| formula | symmetry | case | theory | volume [Å³ per atom] | experiment |
|---|---|---|---|---|---|
| MgYSeS | Pmmn | NM calculation | r2SCAN | 20.8 | - |
| VMnSrO5 | Pbam | - | r2SCAN | 12.2 | - |
| InSI | Pbca | - | HSE06 | 39.4 | - |
| Nb2CrMg2O8 | P-1 | - | r²SCAN+U | 11.3 | - |
| Ga6Ir4MnGe2 | I4_122 | - | r2SCAN | 15.3 | - |
| SrSe2 | I4/mcm | - | r²SCAN+rVV10 | 27.3 | - |
| SnBe6Te8 | P-42m | - | r²SCAN+rVV10 | 25.1 | - |
| Al2TiB6 | P6/mmm | - | r2SCAN | 8.5 | - |
| TaTiLaO6 | P312 | - | r2SCAN | 13.5 | - |
| Cd2CN2F2 | P-3m1 | - | HSE06 | 13.4 | - |
| PbNiTh | P6_3mc | - | r2SCAN | 24.1 | - |
| KTlAl2O4 | Pbca | - | r2SCAN | 14.7 | - |
| CrLi2O3 | Cmc2_1 | - | r²SCAN+U | 10.6 | - |
| ZnCdSeS | R3m | - | r2SCAN | 23.9 | - |
| Al2SrTe4 | I422 | - | r²SCAN+rVV10 | 33.0 | - |
| Zr7TiNb8O24N8 | P1 | - | HSE06 | 11.0 | - |
| Ba3Lu2Y2O9 | R3 | - | r2SCAN | 16.6 | - |
| V4Ta2O9 | R-3c | - | r²SCAN+U | 10.8 | - |
| Ta6CsS8 | P-6 | - | PBEsol | 17.9 | - |
| SbAs3 | R3 | - | r²SCAN+rVV10 | 25.7 | - |
| CoAl4Ge | I4/mcm | - | PBEsol | 15.3 | - |
| t-hafnium oxide | - | - | PBEsol | 10.9 | HfO2 (P21/c): volume = 11.53 Å³/atom (diffraction) |
| ZrY4N3Cl4 | R-3m | - | r²SCAN+D4 | 18.9 | - |
| MoTiGeSi3 | P4mm | - | r2SCAN | 14.1 | - |